Computed values

We ran hybrid DFT (HSE06) on magnesium telluride (No. 216) ((001) in-plane biaxial strain of +2.4%) and found that its theoretical band gap is 3.1 eV. When unstrained MgTe (F-43m) is measured, the band gap is 3.5 eV (quoted in the Experimental column of Table 1).
We ran SevenNet-l3i5 (machine-learned potential) on ordered Mg0.5Zn0.5Zr2 (No. 123) and found that its shear modulus (Hill average) is 24.06 GPa, its Young's modulus (Hill average) is 65.37 GPa, its elastic constant C11 is 97.57 GPa, its elastic constant C12 is 63.90 GPa, its elastic constant C13 is 70.10 GPa and its elastic constant C33 is 89.30 GPa.